Pt in Fm3̄m, No. 225
functional: TPSS
volume: 15.3 Å³/atom
experiment: volume 15.08 Å³/atom (diffraction)

face-centered cubic Ni
functional: GGA-PBEsol
volume: 10.4 Å³/atom
experiment: volume 10.94 Å³/atom (293 K, diffraction)